First-principles data

crystal & space group & case & experiment & method & remark & volume [Å³/atom] \\
\hline
In2CdGeO6 & P-6m2 & at 16 GPa & - & MACE-MPA-0 (machine-learned potential) & - & 12.2 \\
Ni3ISn2N & R3m & [1-100] axis strained uniaxially by -1% & - & PBEsol & - & 17.0 \\
Heusler InCu2La & - & [111] axis strained uniaxially by -1.5% & unstrained InCu2La (Fm-3m): volume 20.04 Å³/atom (diffraction) & PET-OMat-S (machine-learned potential) & - & 20.2 \\
Al2WMn & P4/mmm & - & - & PET-OMat-S (machine-learned potential) & - & 14.5 \\
HfTiTe4 & P-4m2 & - & - & r²SCAN & - & 28.9 \\
NbHfCo4Si4 & Cmmm & - & - & PBE & - & 13.1 \\
Mn3SnO8 & P63mc & - & - & PBE+U & - & 11.5 \\
ZrSi3O8 & Fmm2 & (100)-plane biaxial strain: +1.5% & - & r²SCAN & - & 20.8 \\
Pb6SnSe7 & I4/mmm & -1% uniaxial strain along [001] & - & MACE-MPA-0 (machine-learned potential) & - & 29.6 \\
Hg2SSe & R-3m & - & - & PW91 & - & 23.2 \\
rock-salt scandium(III) nitride & Fm-3m & - & volume 10.94 Å³/atom (diffraction) & SCAN & - & 11.4 \\
cuprite-type disilver oxide & - & (001)-plane biaxial strain: -0.8% & unstrained Ag2O (Pn-3m): volume 17.98 Å³/atom (diffraction) & PBEsol & - & 17.4 \\
ZnCd2S3 & I-4m2 & - & - & PBE & - & 23.8 \\
MoSnTe4 & P-6m2 & - & - & rev-vdW-DF2 & - & 28.0 \\
VNi3Ag2O8 & Cc & - & - & PBE+U & - & 11.1 \\
TiRbOSe & Pmm2 & - & - & PBE & - & 25.9 \\
Al2PSb & R3m & [0001] axis strained uniaxially by -1% & - & PBE & - & 25.1 \\
Ag2S (disilver sulfide) & Cmcm & - & Ag2S (P21/c): volume 17.97 Å³/atom (diffraction) & MACE-MPA-0 (machine-learned potential) & doubtful: it relaxed to a cell whose proportions differ from the given one's by over 8% & 23.0 \\
Rb2K3Cl5 & C2/m & +2.4% biaxial strain in the (010) plane & - & WC & - & 27.5 \\
β-AlPt & - & - & - & TPSS & - & 14.6 \\
NbTi3ZrN5 & I4mm & (001)-plane biaxial strain: -1.2% & - & rev-vdW-DF2 & - & 10.2 \\
Nb2Ti2ZrN5 & R3m & - & - & PET-MAD-S 1.6 (machine-learned potential) & - & 10.6 \\
Hf8N5 & P-4m2 & +1.2% uniaxial strain along [001] & - & r²SCAN & - & 14.2 \\
Cs3Cl2Br & Immm & [100] axis strained uniaxially by -2.4% & - & PET-MAD-S 1.6 (machine-learned potential) & - & 44.3 \\